Computed values

C-type scandia
functional: r²SCAN
volume: 12 Å³/atom
experiment: volume = 11.89 Å³/atom (296 K, diffraction)

NaGa2F7 (C2)
functional: r²SCAN
volume: 12 Å³/atom

triclinic CsNbO3 (cesium niobate) (No. 2)
functional: r2SCAN+rVV10
volume: 20 Å³/atom
experiment: CsNbO3 (P21/c): volume = 18.67 Å³/atom (diffraction)

tetragonal LaRu2BeGa2 (No. 123)
functional: r²SCAN
volume: 17 Å³/atom

orthorhombic AcSBr (No. 61)
functional: r2SCAN+rVV10
volume: 32 Å³/atom

triclinic SnRu6Mo12Se24 (No. 2)
functional: r2SCAN+rVV10
volume: 21 Å³/atom

trigonal CsIrPtGe3 (No. 156), without spin polarization
functional: r2SCAN+rVV10
volume: 23 Å³/atom

orthorhombic Tm2TeS2 (No. 71)
functional: r2SCAN+rVV10
volume: 28 Å³/atom

ZrSiTe (P4/nmm)
functional: optB88-vdW
volume: 23 Å³/atom
experiment: volume = 21.58 Å³/atom (diffraction)

tetragonal AcAgTe2 (No. 113)
functional: r2SCAN+rVV10
volume: 36 Å³/atom

monoclinic Pt11Bi (No. 12)
functional: r2SCAN+rVV10
volume: 16 Å³/atom

monoclinic Rh2Ge3O10 (No. 12)
functional: r²SCAN
volume: 10 Å³/atom